Computed values

According to DFT (LDA), GaB5N4Sb2 in Amm2 has a density of states within about 0.4 eV of the Fermi level of 0.317 states/eV per atom.

According to LAK, P2PtSn3 in P1, triclinic has a density of states within about 0.4 eV of the Fermi level of 0.090 states/eV per atom.

At the DFT-PBE level, Mn3NSn in R-3m, rhombohedral (biaxially strained by +2.4% in the (0001) plane) shows a density of states within about 0.4 eV of the Fermi level of 0.662 states/eV per atom, a largest spin moment on one atom of 2.465 μB, an energy relative to the unstrained cell of 10.65 meV/atom and a mean in-plane stress, positive in tension of 5.447 GPa. Experimentally, unstrained Mn3NSn (Pm-3m) has an ordered moment of 2.5 μB (powder, for Mn, 250 K, neutron diffraction).

At the DFT-PBE level, HfMo2N3 in P-3m1, trigonal shows a density of states within about 0.4 eV of the Fermi level of 0.379 states/eV per atom.

According to DFT-PBE, Re4Se3Te5 in P3m1, trigonal (fixed W4Se3Te5 cell) (remark: doubtful) has a density of states within about 0.4 eV of the Fermi level of 0.919 states/eV per atom.

At the SCAN level, MoNbW2 in C2/m, monoclinic (C2/m ordered phase, 44% dissimilar pairs) shows a density of states within about 0.4 eV of the Fermi level of 0.410 states/eV per atom.

According to optB88-vdW, GePt4Si3 in Pmc21, orthorhombic ([010] axis strained uniaxially by +2%) (remark: doubtful: the average over energy may be far from the value at the Fermi level itself, and can even change the other way) has a density of states within about 0.4 eV of the Fermi level of 0.268 states/eV per atom.

According to r2SCAN+D4, Al3B5N8 in P3m1 (at 2 GPa) has a density of states within about 0.4 eV of the Fermi level of 0.165 states/eV per atom.

At the DFT-r2SCAN level, Hf5N6Nb in P-3m1, trigonal shows a density of states within about 0.4 eV of the Fermi level of 0.305 states/eV per atom.

According to RPBE, C3NbTaW in P-62c, hexagonal has a density of states within about 0.4 eV of the Fermi level of 0.449 states/eV per atom.

At the DFT-PBE level, MoSe4SnTe4W2 in Cm, monoclinic (biaxially strained by +2% in the (100) plane) shows a density of states within about 0.4 eV of the Fermi level of 0.254 states/eV per atom.

At the TPSS level, ZrTiV4Si12 in P2 (+2.25% shear strain between [100] and [010]) shows a density of states within about 0.4 eV of the Fermi level of 0.358 states/eV per atom.